First-principles data

Cu4ZrS4 (space group I-42m), +1.6% biaxial strain in the (110) plane by r²SCAN+D3(BJ) => energy difference ΔE with respect to the unstrained lattice 4.227 meV atom⁻¹, avg. in-plane stress (+ = tension) 2.294 GPa
SrMg4Sc (space group F-43m), +2.4% uniaxial strain along [110] by PET-OMat-S (machine-learned potential) => cell volume per atom 27.3 Å^3/atom
LuHfTaO6 (space group P42nm) by r2SCAN meta-GGA => mass density 9.182 g cm⁻³, average nearest-neighbor distance 2.025 angstrom, a-axis length 4.858 angstrom, cell length c 9.659 angstrom, average Lu-site bond length (6 nearest neighbors) 2.207 angstrom
trigonal Ta₃TiC₂Sn₂ (space group P3m1) by PET-OMAD-S (machine-learned potential) => E_f -0.56 eV per atom
orthorhombic TiMoSi₄C₆ (space group Pmm2) by r2SCAN meta-GGA => calculated electronic band gap 0.00 eV
LiPd2H (space group Fd-3m) by MACE-MPA-0 (machine-learned potential) => longitudinal sound velocity v_l (polycrystalline) 3.456 km/s, polycrystalline transverse sound velocity 1.020 km/s, Debye temperature (elastic) 138.5 K
orthorhombic LuWO₄ (space group Cmmm) by DFT-LDA => cell volume per atom 12.2 Å^3/atom
tetragonal YVO₄ (yttrium orthovanadate) (space group I4₁/amd) by DFT-LDA (remark: doubtful: it includes the strain energy of another functional's geometry) => E_f -3.37 eV per atom
tetragonal Y₅RuAl₄ (space group P4/mmm) by MS-PBEl => calculated electronic band gap 0.00 eV
BaHgO2 (space group P63/mmc) by r2SCAN meta-GGA => cell volume per atom 23.9 Å^3/atom [experiment: BaHgO2 (P6322): volume 20.59 Å³/atom (diffraction)]
CdO (space group I4/m), +3.6% uniaxial strain along [100], other dimensions held by DFT-LDA => calculated electronic band gap 0.16 eV [experiment: unstrained CdO (phase not stated): band gap 0.84 eV (indirect)]
monoclinic V₂CdCl₆ (space group C2/m) by rVV10 (remark: not the ground state; doubtful) => harmonic mean of the directional hole effective masses 5.309 m₀
orthorhombic YScIn₂N₄ (space group Pmm2), [001] axis strained by -3%, remaining dimensions unchanged by rev-vdW-DF2 => calculated direct gap E_g,dir 1.872 eV
tetragonal Y₂ZrP₃ (space group I4/mmm) by DFT (PBEsol) (remark: without LO-TO splitting) => top zone-centre optical mode 337 1/cm
trigonal BaInGeH (space group P3m1) by vdW-DF-C09 => electron band mass 0.11 m₀
tetragonal ordered AlP₀.₈Sb₀.₂ (space group I4̄), biaxially strained by -1.5% in the (001) plane by r2SCAN meta-GGA => a-axis length 8.725 angstrom, cell length c 5.690 angstrom, mass density 2.918 g cm⁻³, average nearest-neighbor distance 2.386 angstrom, minimum first-shell distance around Sb 2.608 angstrom, maximum first-shell Sb–neighbour separation r_max 2.608 angstrom
rhombohedral KIrS₂ (space group R3̄m) by r2SCAN meta-GGA => cell volume per atom 20.0 Å^3/atom
Heusler FeCo₂Sn by DFT-LDA => cell volume per atom 12.4 Å^3/atom
RbNa2SbO4 (space group I-42m), +2% biaxial strain in the (001) plane by HISS => calculated direct gap E_g,dir 5.279 eV
orthorhombic ordered Hf₀.₅Zr₀.₅TaN₂ (space group Pmm2) by DFT (PBEsol) => bulk modulus K 314 GPa
trigonal WZr₃Se₄Te₄ (space group P3m1) by SCAN+rVV10 => E_f -0.77 eV per atom
BAl2P3 (space group Immm) by PET-OMAD-S (machine-learned potential) (remark: without LO-TO splitting) => top zone-centre optical mode 362 1/cm
monoclinic ordered Zr₀.₅Ti₀.₅Te₂ (space group P2/m), [001] axis strained by -3%, remaining dimensions unchanged by HSE06+D3(BJ) (remark: doubtful) => density of states within about 0.2 eV of the Fermi energy 0.246 states/eV per atom
MoOBr2I2 (space group C2/m), +1.5% biaxial strain in the (001) plane by rVV10 => density of states within about 0.2 eV of the Fermi energy 0.307 states/eV per atom, energy difference ΔE with respect to the unstrained lattice 4.837 meV atom⁻¹, avg. in-plane stress (+ = tension) 1.814 GPa